First-principles data

formula, space group, case, experiment, method, remark, result
ε-Ag3Sn(100) slab, Pmmn, 9.8 Å film, -, PET-MAD-S 1.6 (machine-learned potential), -, surface formation energy 0.7 J m-2
FeNiSi4, R-3m, -, -, DFT (PBE), -, average DOS within approximately ±0.4 eV of the Fermi level 0.419 states/eV per atom
FeI2, P-3m1, -, ordered moment 3.7 μB (for Fe), LDA (VWN), not the ground state, average DOS within approximately ±0.2 eV of the Fermi level 1.271 states/eV per atom; average Fermi velocity 0.854 10⁵ m/s; spin polarization around the Fermi energy -97.66 %; maximum atom-resolved spin moment 3.393 μB
Ta2O5, C2/m, "neutral O vacancy (V_O) (site 3 of 3), 28-atom cell, O-rich", -, DFT (PBEsol), doubtful: it includes the strain energy of another functional's geometry, formation energy 5.9 eV
CdCl2, R-3m, "two-dimensional structure, 3 layers", -, PBEsol+D3(BJ), -, electron affinity (EA) 4.2 eV
LiPd2Sn, Fm-3m, "neutral Sn on the Li site (Sn_Li), 32-atom cell, from the pure elements", -, PET-MAD-S 1.6 (machine-learned potential), -, formation energy 1.6 eV
BaSrTi2O6, Amm2, "N incorporated on the O sublattice (N_O) (site 3 of 3), 16.7% N", -, revPBE, -, net spin magnetisation per cell 1 μB; maximum atom-resolved spin moment 0.811 μB
Hf2TiCN2, Imm2, "neutral N-on-C antisite, 30-atom cell, from the pure elements", -, PET-MAD-S 1.6 (machine-learned potential), -, formation energy -1.4 eV
P2S3, P-1, -, P2S3 (phase not stated): formation enthalpy -19.2 kcal/mol (298 K), DFT (LDA), doubtful: it includes the strain energy of another functional's geometry, formation enthalpy -0.2 eV/atom
ZrTiO4(001) slab, C2/m, 12.9 Å film, -, DFT (PBEsol), -, electron affinity (EA) 5.2 eV
GaAlO3, R3m, "two-dimensional structure, 1 layer", -, DFT (LDA), doubtful, electron affinity (EA) 7.2 eV
cubic perovskite BaZrO3, -, -, "Debye temperature 544 K (from elastic constants, ultrasonic pulse echo)", WC, -, "longitudinal acoustic velocity (polycrystalline average) 6.870 km/s; speed of sound (shear waves, polycrystal) 4.017 km/s; Debye temperature from elastic constants 541.4 K"
fcc Au, -, -, volume 16.96 Å³/atom (diffraction), DFT (PBE), -, atomic volume 18 Å³/atom
RuCoSi2, P21, -, -, DFT (PBE), -, magnetic moment 0.2 μB per atom
HfPdAl(110) slab, F-43m, 4.3 Å film, -, DFT (LDA), -, computed band gap E_g 0.0 eV
ZnGeN2(11-20) slab, R3m, 9.7 Å film, -, vdW-DF2, -, electron affinity (EA) 5.4 eV
AgCuSn(001) slab, I4/mmm, 6.4 Å film, -, DFT (LDA), "doubtful: the k-mesh, or the interpolation on it, may be too coarse", average DOS within approximately ±0.2 eV of the Fermi level 0.225 states/eV per atom
MgAl2, -, "(11-20) film, about 7 Å thick ({110} on the underlying cubic axes)", -, DFT (PBE), -, computed band gap E_g 0.0 eV
W2Mo2S5Te3, Cm, -, -, DFT (PBE), doubtful: it includes the strain energy of another functional's geometry, formation enthalpy -0.6 eV/atom
In4AlP2As3, I-4m2, -, -, r2SCAN+D3(BJ), -, computed band gap E_g 0.9 eV
GaAlNAs(11-20) slab, P3m1, 7.0 Å film, -, DFT (LDA), doubtful: it includes the strain energy of another functional's geometry, surface formation energy 0.3 J m-2
NiAs-type CrSb(11-20) slab, -, 6.0 Å film, -, revPBE, -, magnetic moment 1.6 μB per atom
Hf2SSe2Te, Pm, "two-dimensional structure, 3 layers", -, PBE+D3(BJ), doubtful, work function Φ 4.9 eV
Al2NP(11-20) slab, P3m1, 10.5 Å film, -, DFT (r2SCAN), -, electron affinity (EA) 3.8 eV
Ga3Te2Se, -, "Cl incorporated on the Te sublattice (Cl_Te) (site 4 of 4) in a sheet, 1 in 12", -, DFT (LDA), "doubtful: the k-mesh, or the interpolation on it, may be too coarse", work function Φ 3.9 eV
TaCu, R-3m, "(11-20) surface, 6.9 Å film", -, DFT (PBEsol), doubtful, average DOS within approximately ±0.2 eV of the Fermi level 0.816 states/eV per atom
rock-salt YN, Fm-3m, "(001) surface, 14.7 Å film", -, HSE06@PBE, -, valence band maximum below the vacuum level 4.0 eV
rock-salt TiC, Fm-3m, "Hf substituting for Ti, 1 in 16", -, DFT (PBE), doubtful: it includes the strain energy of another functional's geometry, substitution energy 0.1 eV
SnSi2Ge3, I-4m2, -, -, MACE-MPA-0 (machine-learned potential), -, atomic volume 24 Å³/atom
InGaSb2(11-20) slab, P3m1, 6.7 Å film, -, DFT (LDA), doubtful: it includes the strain energy of another functional's geometry, surface formation energy 0.5 J m-2
Ti2GeSi3(110) slab, C2221, 11.9 Å film, -, DFT (PBE), doubtful: it includes the strain energy of another functional's geometry, surface formation energy 1.6 J m-2
α-Fe(111) slab, -, 4.9 Å film, -, DFT (PBE), doubtful, average DOS within approximately ±0.2 eV of the Fermi level 1.117 states/eV per atom